Calculated properties

When Zr2SrBaO6 (space group #123) (at 12 GPa) is calculated with DFT (LDA), the volumetric change is -5.839 %.

When alpha-MnS (space group Fm-3m) is calculated with LDA (VWN) (remark: not the ground state), the DOS near EF (about ±0.2 eV) is 0.606 states/eV per atom, the average vF is 5.301 10⁵ m/s, the electron spin polarization in an energy window around EF is -15.44 % and the highest spin magnetic moment among all atomic sites is 3.917 μ_B. Experiment gives it an ordered moment of 5 μB (α, for Mn, low temperature, neutron diffraction).

We ran PBE+D3(BJ) on SbVSe4 (space group #194) and found that its DOS near EF (about ±0.4 eV) is 0.642 states/eV per atom, its electron spin polarization in an energy window around EF is 41.30 % and its highest spin magnetic moment among all atomic sites is 1.181 μ_B.

When Mg5Zn3S7Se (space group P3m1) is calculated with DFT-PBE, the average electron effective mass is 0.24 m₀.

When SnGe3S4 (space group #6) is calculated with GW (G0W0 from PBE), the calculated Eg is 1.27 eV. Experimentally, Ge0.75Sn0.25S (Pnma) has a band gap of 1.4 eV (nanostructure, diffuse reflectance).

We ran DFT (LDA) on Ni2Co3Si10 (space group #12) (remark: without LO-TO splitting) and found that its ω_max(Γ) is 419 cm^-1.

We ran MACE-MPA-0 (machine-learned potential) on GeSc2Te4 (space group #119) (under biaxial strain of +1.6% in the (001) plane) and found that its volume per atom is 30.4 Å3/atom.

We ran r2SCAN+D3(BJ) on SnO2 (space group #82) and found that its calculated Eg is 2.74 eV. As measured, SnO2 (P42/mnm) has a band gap of 3.5 eV (approximate).

When B31 NiSi (-1.2% uniaxial strain parallel to [001]) is calculated with CHGNet 0.3.0 (machine-learned potential), the volume per atom is 12.1 Å3/atom. Experimentally, unstrained NiSi (Pnma) has a volume of 12.10 Å³/atom (diffraction).

We ran DFT-PBE on TaTiN2 (space group #141) and found that its lowest ω_opt(Γ) (< 0 if imaginary) is 106.1 cm^-1.

We ran DFT-PBE on PdMnAs (space group #189) and found that its volume per atom is 16.1 Å3/atom.

When rock-salt ZrN (+3% uniaxial strain parallel to [001]) is calculated with PW91, the volume per atom is 12.4 Å3/atom. As measured, unstrained ZrN (Fm-3m) has a volume of 11.99 Å³/atom (diffraction).

When ZnHgCd2S4 (space group #156) (-3% uniaxial strain parallel to [11-20]) is calculated with HSE06@PBE, the calculated Eg is 1.53 eV.

We ran PBE0 on ScInO3 (space group #156) and found that its calculated direct gap Eg,dir is 4.372 eV.

When Zn2CuMgO4 (space group #111) is calculated with DFT-PBE, the E_form is -1.40 eV per atom.

We ran DFT-r2SCAN on LaGa2 (space group P6/mmm) and found that its volume per atom is 24.0 Å3/atom. As measured, LaGa2 (P6/mmm) has a volume of 23.79 Å³/atom (diffraction).

When TaScSb2Cl2 (space group #10) (at 6 GPa) is calculated with DFT-PBE, the DOS near EF (about ±0.2 eV) is 0.491 states/eV per atom.

When Ge2SiN4 (space group #11) is calculated with DFT-PBEsol, the min. Si–1NN distance is 1.734 angstrom and the longest Si–X distance (X = first-shell neighbor) is 1.769 angstrom.

We ran rSCAN on ZnBa2Sb2 (space group #72) and found that its calculated Eg is 0.51 eV.

We ran DFT-PBE on Ge3Si (space group #115) (+1.5% [100]/[001] shear strain) and found that its lowest ω_opt(Γ) (< 0 if imaginary) is 85.30 cm^-1.

When Ga3InAlN5 (space group Cm) is calculated with DFT-PBEsol, the average electron effective mass is 0.26 m₀.

We ran DFT-r2SCAN on GaNi2As (space group #31) and found that its E_form is -0.33 eV per atom.

We ran DFT-PBE on InAgOS (space group #156) (at 2 GPa) and found that its DOS near EF (about ±0.2 eV) is 0.419 states/eV per atom and its average vF is 2.736 10⁵ m/s.

When CoIr2RuSi4 (space group Pm) (at 12 GPa) is calculated with DFT-PBE, the calculated Eg is 0.00 eV.